Simulation summary

compound  symmetry  case  functional  result  measured
CaLiN  Pnma  -  r2SCAN  density 2.372 g/cm³; mean distance to the nearest neighbour 2.195 Å; lattice constant a 8.491 Å; lattice constant b 3.649 Å; lattice constant c 5.515 Å; mean distance from the Ca site to its 4 nearest neighbours 2.466 Å  a = 8.471, b = 3.676, c = 5.537 Å (single crystal, single-crystal diffraction, on the paper's own axes)
L12 Ni3Pt  -  +1.5% biaxial strain in the (001) plane  r2SCAN  density 12.79 g/cm³; mean distance to the nearest neighbour 2.560 Å; shortest distance from Pt to its first shell of neighbours 2.560 Å; longest distance from Pt to its first shell of neighbours 2.600 Å; strain normal to the (001) plane -1.654 %  -
Ga3NiSc2  P3m1  -  r2SCAN  density 5.839 g/cm³; mean distance to the nearest neighbour 2.575 Å; lattice constant a 4.172 Å; lattice constant c 6.751 Å; mean distance from the Ni site to its 10 nearest neighbours 2.725 Å  -
K2TeSOF4  Cm  -  r2SCAN  density 3.006 g/cm³; mean distance to the nearest neighbour 2.128 Å; lattice constant b 5.666 Å; lattice constant c 5.414 Å; β of the conventional cell 108.7 °; mean distance from the K site to its first shell of neighbours 3.041 Å  -
Nb4TeS7  P3m1  -  r2SCAN+D3(BJ)  density 4.892 g/cm³; mean distance to the nearest neighbour 2.496 Å; lattice constant a 6.805 Å; lattice constant c 6.124 Å; mean distance from Te to its 3 nearest neighbours 2.791 Å; mean distance from S to its 3 nearest neighbours 2.474 Å  -
NaSbSe2  R-3m  -  PBEsol  density 4.960 g/cm³; mean distance to the nearest neighbour 2.906 Å; lattice constant a 4.088 Å; lattice constant c 21.00 Å; mean distance from the Na site to its 6 nearest neighbours 3.008 Å  NaSbSe2 (β, NaCl type, high-temperature modification, Fm-3m): density = 4.73 g/cm³ (X-ray density)
Ba2La4SO7  R3m  -  r2SCAN  density 5.338 g/cm³; mean distance to the nearest neighbour 2.482 Å; lattice constant a 7.566 Å; lattice constant c 18.34 Å; mean distance from O to its 4 nearest neighbours 2.499 Å; mean distance from S to its 4 nearest neighbours 2.876 Å  -
BiRbFr2H3F3  Fmm2  -  HSE06  density 5.364 g/cm³; mean distance to the nearest neighbour 2.434 Å; lattice constant a 9.785 Å; lattice constant b 9.958 Å; lattice constant c 10.17 Å; mean distance from F to its nearest neighbour 2.382 Å  -
NiRh2ZnC  P4/mmm  -  r2SCAN  density 9.480 g/cm³; mean distance to the nearest neighbour 2.093 Å; lattice constant a 4.015 Å; lattice constant c 3.715 Å; mean distance from the Zn site to its 12 nearest neighbours 2.770 Å  -
CdZnPd4Ca4  C2/m  -  r2SCAN  density 5.782 g/cm³; mean distance to the nearest neighbour 2.767 Å; lattice constant a 7.238 Å; lattice constant b 8.711 Å; lattice constant c 7.246 Å; β of the conventional cell 106.2 °  -
GaInCu2SeS3  Cm  -  r2SCAN  density 4.903 g/cm³; mean distance to the nearest neighbour 2.333 Å; lattice constant a 7.789 Å; lattice constant b 7.748 Å; lattice constant c 6.697 Å; β of the conventional cell 125.3 °  -
cubic YbCsCl3  -  +0.8% uniaxial strain along [110]  PBEsol  density 4.605 g/cm³; mean transverse strain -0.244 %  -